When B2 NiSi [Pm-3m] is calculated with PBE, the average volume per atom is 11.4 A^3/atom. When NiSi (Pnma) is measured, the volume is 12.10 Å³/atom (diffraction).

When PbSnO₂Se [P4/mmm] is calculated with PBE, the average volume per atom is 19.0 A^3/atom.

We ran WC on HgMg₃S₂Se₂ [P3m1] and found that its average volume per atom is 25.1 A^3/atom.

When In4Te2SeS [P3m1] is calculated with PET-OMat-S+D3(BJ) (machine-learned potential), the average volume per atom is 31.5 A^3/atom.

We ran PBEsol on WCrB₈ [C2/m] (+2.4% biaxial strain in the (010) plane) and found that its average volume per atom is 8.2 A^3/atom.

When NaCuNb₂O₆ [R3] is calculated with WC, the average volume per atom is 11.4 A^3/atom.

When Co₄Ni₃Cu [Pmmm] (at 6 GPa) is calculated with SevenNet-l3i5 (machine-learned potential), the average volume per atom is 10.7 A^3/atom.

We ran PBE on cubic Laves phase LaNi₂ (-1% biaxial strain in the (110) plane) and found that its average volume per atom is 16.6 A^3/atom. Experimentally, unstrained LaNi2 (Fd-3m) has a volume of 16.29 Å³/atom (diffraction).

When ZrHf3Si4 [Pm] (+2.4% biaxial strain in the (001) plane) is calculated with PET-OMat-S (machine-learned potential), the average volume per atom is 17.8 A^3/atom.

When zinc-blende SnGe is calculated with RPBE, the average volume per atom is 31.6 A^3/atom.

When NbC [P-6m2] is calculated with LDA, the average volume per atom is 11.2 A^3/atom. In experiments on NbC (Fm-3m), the volume is 11.16 Å³/atom (diffraction).

When TiO2(B) [C2/m] is calculated with GFN1-xTB (tight binding), the average volume per atom is 10.6 A^3/atom. Experimentally, TiO2 (P42/mnm) has a volume of 10.41 Å³/atom (diffraction).

We ran PBEsol on NbWIr₆ [P-6m2] (+1% uniaxial strain along [0001]) and found that its average volume per atom is 14.5 A^3/atom.

We ran PBEsol+U on Pb₂ZrTiO₆ [Pmm2] (started as Pmm2) and found that its average volume per atom is 13.6 A^3/atom.

When TaVN₂ [Pmm2] is calculated with PBEsol, the average volume per atom is 9.6 A^3/atom.

When FeB₄ [Pnnm] (at 2.5 GPa) is calculated with PET-OMAD-S (machine-learned potential), the average volume per atom is 7.0 A^3/atom. Measurements on FeB4 (Pnnm) at ambient pressure find a volume of 7.28 Å³/atom (diffraction).